aluminum oxychloride (AlOCl) (Pmmn, no. 59) was studied in PBE, where its mean atomic volume equals 17.2 Å³ per atom. When it is measured, the volume is 16.71 Å³/atom (diffraction).
spinel manganese thiochromite was studied in r2SCAN+rVV10, where its enthalpy of formation equals -1.11 eV per atom.
Within r2SCAN+D4, BaSrTi2O6 (Fm-3m) is found to have a lattice parameter a of 7.889 angstrom.
Heusler Co<sub>2</sub>TiSn was studied in HSEsol, where its net spin moment equals 0.50 μB per atom. In the lab, it shows a saturation moment per atom of 0.5 μB (L2_1 Heusler).
Within revPBE, h-holmium manganite is found to have a mean atomic volume of 12.7 Å³ per atom. Experimentally, it has a volume of 12.43 Å³/atom (diffraction).
α-BiB3O6 (C2) was studied in PBE+D3, where its bulk elastic modulus equals 47 GPa. Experiment gives it a bulk modulus of 38 GPa (high-pressure powder XRD).
LiYF4 (I41/a) (on the r2SCAN structure) was studied in QSGW with the vertex, where its calculated energy gap equals 14.24 eV. As measured, LiYF4 (I41/a) has an optical gap of 10.5 eV (host band transition energy).
Within RPBE, C15 ZrCr2 (Fd-3m) is found to have a mean atomic volume of 15.5 Å³ per atom. Experimentally, it has a volume of 15.65 Å³/atom (diffraction).
Within r2SCAN+D4, CeIr2 (Fd-3m) is found to have a net spin moment of 0.12 μB per atom.
strontianite (SrCO3) (Pnma) was studied in revTPSS, where its enthalpy of formation equals -2.29 eV per atom. Experiment gives SrCO3 (Pnma) a formation enthalpy of -291.4 kcal/mol (strontianite).
BaLa<sub>2</sub>ZnO<sub>5</sub> (I4/mcm, no. 140) was studied in B3LYP, where its calculated energy gap equals 5.14 eV. Measurements on it find an optical gap of 4.7 eV (roughly, from a Tauc plot for an indirect gap, at an unstated temperature, by diffuse reflectance, on a powder).
Within r2SCAN, YCu2 (Imma) is found to have a mean atomic volume of 17.6 Å³ per atom. In experiments on it, the volume is 18.07 Å³/atom (diffraction).
NaCl-type cerium monosulfide was studied in r2SCAN, where its binding energy per atom relative to free atoms equals 5.82 eV per atom. In experiments on CeS (Fm-3m), the cohesive energy is 288.83 kcal/mol.
potassium blue bronze (K<sub>3</sub>Mo<sub>10</sub>O<sub>30</sub>) was studied in r2SCAN0, where its enthalpy of formation equals -2.07 eV per atom.
Within AM05, B1 rubidium chloride is found to have a lattice parameter a of 6.660 angstrom. In experiments on it, a = 6.54 Å.
Ag<sub>2</sub>GeS<sub>3</sub> (Cmc2<sub>1</sub>, no. 36) was studied in r2SCAN, where its calculated direct gap E<sub>g</sub>^dir equals 1.11 eV. Experimentally, Ag2GeS3 (Cmc21) has a smallest direct gap of 2.13 eV (powder, UV-vis diffuse reflectance).
Ce3Pd3Bi4 (I-43d) was studied in PBEsol, where its net spin moment equals 0.00 μB per atom.
Nb<sub>2</sub>AlC MAX phase (P6<sub>3</sub>/mmc, no. 194) was studied in OFR2 (remark: without LO-TO splitting), where its highest-frequency Γ mode without LO–TO splitting equals 635 cm⁻¹.
Within G0W0 from r2SCAN, CrOCl (Pmmn) (on the r2SCAN+U+rVV10 structure) is found to have a calculated energy gap of 3.09 eV. As measured, it has a band gap of 3.2 eV.
B2 TiFe was studied in B3LYP, where its shear modulus (isotropic average) equals 132 GPa, its effective isotropic Young modulus Y equals 325 GPa, its isotropic Poisson's ratio equals 0.230, its elastic tensor component C<sub>11</sub> equals 429 GPa, its elastic tensor component C<sub>12</sub> equals 86.7 GPa and its elastic tensor component C<sub>13</sub> equals 86.7 GPa. In the lab, it shows a C11 of 310 GPa (B2 (CsCl type), ultrasonic resonance and velocity) and a C12 of 86 GPa (B2 (CsCl type), ultrasonic resonance and velocity).
Within BLYP, zinc-blende gallium arsenide (F-43m, no. 216) is found to have a shear modulus (isotropic average) of 37.6 GPa, an effective isotropic Young modulus Y of 90.0 GPa, an isotropic Poisson's ratio of 0.197, an elastic tensor component C<sub>11</sub> of 86.0 GPa, an elastic tensor component C<sub>12</sub> of 31.3 GPa and an elastic tensor component C<sub>13</sub> of 31.3 GPa. In the lab, it shows a shear modulus of 48.8 GPa (zincblende, isotropic polycrystal average), a Young's modulus of 117 GPa, a Poisson's ratio of 0.24, a C11 of 118.8 GPa (single crystal, 298 K, adiabatic) and a C12 of 53.2 GPa.
Li2WO4 (R-3) was studied in optB86b-vdW, where its mean atomic volume equals 13.7 Å³ per atom. As measured, it has a volume of 13.61 Å³/atom (diffraction).
Within r2SCAN+D4, Zn2MoO4(SeO3) (P21) is found to have an enthalpy of formation of -1.66 eV per atom.
Within r2SCAN, Rb<sub>3</sub>Sb<sub>2</sub>Br<sub>9</sub> (P-3m1, no. 164) is found to have an enthalpy of formation of -1.29 eV per atom.